DFT results

[PET-OMAD-S (machine-learned potential)] NbBiLi2O6 (No. 146): Hill-averaged shear modulus GH = 70.04 GPa, E_Hill = 172.3 GPa, c11 = 181.6 GPa, c12 = 40.32 GPa, c13 = 79.60 GPa, c33 = 209.9 GPa
[SevenNet-l3i5 (machine-learned potential)] Zr2LaKO6 (No. 25): Hill-averaged shear modulus GH = 58.48 GPa, E_Hill = 152.8 GPa, Hill-averaged Poisson ratio = 0.307, longitudinal acoustic velocity (polycrystalline average) = 6.394 km s⁻¹, vt (polycrystal) = 3.376 km s⁻¹, θD from elastic constants = 457.9 K
[r²SCAN+rVV10] ordered In0.75Ga0.25N (No. 215): Hill-averaged shear modulus GH = 62.32 GPa, E_Hill = 165.6 GPa, c11 = 204.2 GPa, c12 = 139.1 GPa, c44 = 96.04 GPa
[SevenNet-l3i5 (machine-learned potential)] WNb7CN5 (No. 38): Hill-averaged shear modulus GH = 91.07 GPa, E_Hill = 246.0 GPa, Hill-averaged Poisson ratio = 0.350, longitudinal acoustic velocity (polycrystalline average) = 6.670 km s⁻¹, vt (polycrystal) = 3.200 km s⁻¹, θD from elastic constants = 465.1 K
[SevenNet-l3i5+D3(BJ) (machine-learned potential)] ordered WSi0.5Ge0.5O4 (No. 6) (remark: doubtful: it relaxed to a cell whose proportions differ from the given one's by over 8%): Hill-averaged shear modulus GH = 81.16 GPa, E_Hill = 219.1 GPa
[MACE-MPA-0 (machine-learned potential)] Al3In3P5As (No. 156): Hill-averaged shear modulus GH = 34.29 GPa, E_Hill = 89.44 GPa, c11 = 124.0 GPa, c12 = 60.35 GPa, c13 = 42.94 GPa, c33 = 144.2 GPa
[PET-MAD-S 1.6 (machine-learned potential)] CsGeI2Br (No. 123): Hill-averaged shear modulus GH = 11.84 GPa, E_Hill = 29.82 GPa, c11 = 44.23 GPa, c12 = 5.28 GPa, c13 = 10.82 GPa, c33 = 44.12 GPa
[PET-OMAD-S (machine-learned potential)] Mg2HgSeTe2 (No. 119), on the lattice of HgCd2SeTe2: Hill-averaged shear modulus GH = 11.33 GPa, E_Hill = 30.64 GPa, c11 = 55.23 GPa, c12 = 20.37 GPa, c13 = 29.92 GPa, c33 = 40.80 GPa
[MACE-MPA-0 (machine-learned potential)] Zr4CoHg (I422): Hill-averaged shear modulus GH = 20.05 GPa, E_Hill = 56.80 GPa, c11 = 139.7 GPa, c12 = 117.3 GPa, c13 = 86.56 GPa, c33 = 160.8 GPa
[PET-OMAD-S (machine-learned potential)] ordered Cd0.75Hg0.25Te (No. 215): Hill-averaged shear modulus GH = 12.47 GPa, E_Hill = 33.91 GPa, c11 = 49.56 GPa, c12 = 35.51 GPa, c44 = 18.31 GPa, Hill-averaged Poisson ratio = 0.359
[DFT (PBEsol)] Sn2PbBaO6 (No. 25): Hill-averaged shear modulus GH = 82.57 GPa, E_Hill = 207.0 GPa, Hill-averaged Poisson ratio = 0.253, longitudinal acoustic velocity (polycrystalline average) = 5.569 km s⁻¹, vt (polycrystal) = 3.200 km s⁻¹
[SevenNet-0 (machine-learned potential)] ordered ScIn0.5Al0.5O3 (No. 146): Hill-averaged shear modulus GH = 75.99 GPa, E_Hill = 199.2 GPa, c11 = 306.4 GPa, c12 = 151.4 GPa, c13 = 111.9 GPa, c33 = 236.8 GPa
[PET-OMAD-S (machine-learned potential)] Zn3STe2 (P-3m1): Hill-averaged shear modulus GH = 29.13 GPa, E_Hill = 76.88 GPa, c11 = 103.2 GPa, c12 = 52.61 GPa, c13 = 53.38 GPa, c33 = 114.5 GPa
[SevenNet-l3i5+D3(BJ) (machine-learned potential)] RbH8GaN4 (No. 85): Hill-averaged shear modulus GH = 9.25 GPa, E_Hill = 22.85 GPa, c11 = 26.54 GPa, c12 = 4.86 GPa, c13 = 10.36 GPa, c33 = 25.79 GPa
[PET-OMat-S (machine-learned potential)] Ir3CdN (Pm-3m): Hill-averaged shear modulus GH = 64.46 GPa, E_Hill = 177.0 GPa, c11 = 324.5 GPa, c12 = 186.5 GPa, c44 = 61.60 GPa, Hill-averaged Poisson ratio = 0.373
[MACE-MPA-0 (machine-learned potential)] AuAg3In2 (P-6m2): Hill-averaged shear modulus GH = 8.48 GPa, E_Hill = 24.47 GPa, c11 = 90.34 GPa, c12 = 81.35 GPa, c13 = 44.18 GPa, c33 = 117.9 GPa
[PET-OMat-S (machine-learned potential)] L12 Ag3Mg (No. 221): Hill-averaged shear modulus GH = 25.99 GPa, E_Hill = 69.88 GPa, c11 = 94.33 GPa, c12 = 64.98 GPa, c44 = 38.10 GPa
[revTPSS] cubic STO: Hill-averaged shear modulus GH = 117.2 GPa, E_Hill = 288.7 GPa, c11 = 344.5 GPa, c12 = 96.65 GPa, c44 = 112.9 GPa; vs measured: shear modulus 116.78 GPa (perovskite, 298 K, Hill average of single-crystal elastic constants, ultrasonic pulse), Young's modulus 267 GPa, C11 311.6 GPa (cubic perovskite, single crystal, 295 K, resonant ultrasound spectroscopy), C12 104 GPa (cubic perovskite, resonant ultrasound spectroscopy), C44 123.6 GPa (single crystal, 293 K, ultrasonic)
[GFN1-xTB (tight binding)] Sn2Si3Ge5 (Imm2): Hill-averaged shear modulus GH = 32.20 GPa, E_Hill = 84.27 GPa, Hill-averaged Poisson ratio = 0.308, Vickers hardness HV from an empirical formula = 4.863 GPa, longitudinal acoustic velocity (polycrystalline average) = 5.027 km s⁻¹, vt (polycrystal) = 2.646 km s⁻¹
[PET-OMat-S+D3(BJ) (machine-learned potential)] InGaAlN3 (Cm): Hill-averaged shear modulus GH = 86.39 GPa, E_Hill = 219.9 GPa, Hill-averaged Poisson ratio = 0.273, Vickers hardness HV from an empirical formula = 13.04 GPa, longitudinal acoustic velocity (polycrystalline average) = 7.008 km s⁻¹, vt (polycrystal) = 3.918 km s⁻¹
[PET-MAD-S 1.6 (machine-learned potential)] CaHgI3 (R3c): Hill-averaged shear modulus GH = 3.80 GPa, E_Hill = 10.76 GPa, c11 = 25.23 GPa, c12 = 17.15 GPa, c13 = 20.18 GPa, c33 = 23.17 GPa
[MACE-MPA-0 (machine-learned potential)] KLiNb2O6 (R3): Hill-averaged shear modulus GH = 28.41 GPa, E_Hill = 71.74 GPa, c11 = 162.7 GPa, c12 = 72.62 GPa, c13 = 17.59 GPa, c33 = 40.23 GPa
[SevenNet-l3i5 (machine-learned potential)] ordered InSb0.25As0.75 (No. 65): Hill-averaged shear modulus GH = 17.49 GPa, E_Hill = 47.42 GPa
[DFT (PBEsol)] InCuC2O6 (No. 148): Hill-averaged shear modulus GH = 16.47 GPa, E_Hill = 46.76 GPa, c11 = 175.0 GPa, c12 = 98.15 GPa, c13 = 66.94 GPa
[MACE-MPA-0 (machine-learned potential)] Al7CoW4 (No. 44): Hill-averaged shear modulus GH = 47.88 GPa, E_Hill = 130.0 GPa
[PET-OMat-S (machine-learned potential)] ordered Co2Hf0.5Ti0.5Si2 (No. 65): Hill-averaged shear modulus GH = 88.16 GPa, E_Hill = 227.3 GPa, Hill-averaged Poisson ratio = 0.289, longitudinal acoustic velocity (polycrystalline average) = 6.394 km s⁻¹, vt (polycrystal) = 3.483 km s⁻¹, θD from elastic constants = 490.4 K
[rigid-ion Morse (force field)] titanium dioxide (No. 136), on the lattice of SnO2: Hill-averaged shear modulus GH = 66.32 GPa, E_Hill = 165.2 GPa, c11 = 185.0 GPa, c12 = 24.24 GPa, c13 = 89.05 GPa, c33 = 244.9 GPa; vs measured: unstrained TiO2 (tetragonal): shear modulus 113 GPa (293 K, polycrystal average from single-crystal data), Young's modulus 283 GPa
[SevenNet-0+D3(BJ) (machine-learned potential)] ordered In0.5Ga0.5S (No. 187): Hill-averaged shear modulus GH = 17.16 GPa, E_Hill = 44.59 GPa, c11 = 82.13 GPa, c12 = 34.51 GPa, c13 = 15.39 GPa, c33 = 53.04 GPa
[r2SCAN meta-GGA] tetragonal tungsten(VI) oxide (No. 129): Hill-averaged shear modulus GH = 98.70 GPa, E_Hill = 248.1 GPa, Hill-averaged Poisson ratio = 0.257, longitudinal acoustic velocity (polycrystalline average) = 6.614 km s⁻¹, vt (polycrystal) = 3.783 km s⁻¹, θD from elastic constants = 519.8 K; vs measured: WO3 (phase not stated): Debye temperature 380 K (1 to 55 K, calorimetric, heat capacity)
[PBE+D3(BJ)] CdCl2-type cadmium bromide: Hill-averaged shear modulus GH = 9.37 GPa, E_Hill = 24.22 GPa, c11 = 48.11 GPa, c12 = 18.10 GPa, c13 = 9.40 GPa
[SevenNet-0 (machine-learned potential)] sulfur (No. 152) (remark: doubtful: it relaxed to a cell whose proportions differ from the given one's by over 8%): Hill-averaged shear modulus GH = 1.78 GPa, E_Hill = 4.54 GPa, c11 = 2.74 GPa, c12 = 1.44 GPa, c13 = 0.96 GPa, c33 = 30.36 GPa; vs measured: S (Fddd): Young's modulus 19.4 GPa; S (orthorhombic, Fddd): shear modulus 5.3 GPa (single crystal, 298 K, isotropic aggregate value)
[PET-OMAD-S (machine-learned potential)] VHfSi4 (No. 38): Hill-averaged shear modulus GH = 83.81 GPa, E_Hill = 210.9 GPa